Simulation summary

low cristobalite (SiO2)
functional: evGW@r2SCAN
calculated energy gap: 9.9 eV
measured: SiO2 (amorphous, fused silica): band gap 9.0 eV (298 K)

SrAl2SnO6 (P-3m1)
functional: DFT (LDA)
hole effective mass m_h* harmonically averaged over directions: 2.776 m_e

MnPt2Al4 intermetallic (R-3m)
functional: SevenNet-0 (machine-learned potential)
volume: 15 A^3/atom

ordered Ge0.5Sn0.5O2 (C2), 5 GPa
functional: HSE06@PBE
calculated energy gap: 3.1 eV

La2BiAs (P4/mmm)
functional: r2SCAN+D4
volume: 33 A^3/atom

Hg3MnS2Te2 (R-3m)
functional: DFT-PBEsol
mean density of states in a window of roughly ±0.2 eV centred on E_F: 0.484 states/eV per atom
spin polarisation in the vicinity of the Fermi level: 25.62 %
maximum atom-resolved spin moment: 4.153 Bohr magnetons

Sr2InBi5 (Cmmm), +2.25% shear strain between [100] and [010]
functional: DFT-r2SCAN
mean density of states in a window of roughly ±0.2 eV centred on E_F: 0.588 states/eV per atom
E(ε) − E(0): 1.260 meV per atom
shear stress component: 0.560 GPa

Ta4CoNi intermetallic (Cmme)
functional: DFT-r2SCAN
formation energy: -0.2 eV per atom

MoNi7 intermetallic (P-6m2)
functional: DFT-HSE06
bulk modulus B_0: 232 GPa

CuSrSeF (P4/nmm), ε_biax = +0.75% in the (001) plane
functional: DFT-HSE06
calculated energy gap: 2.5 eV
measured: CuSrSeF (P4/nmm): optical gap 2.8 eV (at an unstated temperature, by optical transmission, on a film)

Ti2TaFe intermetallic (P4/mmm)
functional: WC
mean density of states in a window of roughly ±0.2 eV centred on E_F: 0.859 states/eV per atom
Fermi-surface average of v_F: 3.229 10⁵ m/s

LiAl2B6 (lithium aluminum boride) (P6/mmm)
functional: AM05
volume: 8 A^3/atom

K2NiF4-type Ca2GeO4, ε_biax = +1.5% in the (100) plane, all other strains zero
functional: DFT-r2SCAN
strong optical absorption onset E_onset at 10 μm⁻¹: 5.043 eV
589 nm reflectivity: 10.40 %
refractive index at a wavelength of 589 nm: 1.952
imaginary part of the refractive index at 589 nm: 0.000
refractive index at a wavelength of 193 nm: 2.569
imaginary part of the refractive index at 193 nm: 0.467

CoCu (Pm-3m)
functional: RPA@PBEsol
remark: doubtful: it includes the strain energy of another functional's geometry
formation energy: 0.2 eV per atom

Sc3Sn intermetallic (Pm-3m)
functional: DFT-r2SCAN
remark: doubtful: two programs disagree under PBEsol
589 nm reflectivity: 48.30 %
imaginary part of the refractive index at 589 nm: 2.683
refractive index at a wavelength of 193 nm: 1.145

Pb2SnHgTe4 (lead tin mercury telluride) (P2/m)
functional: DFT-r2SCAN
formation energy: -0.3 eV per atom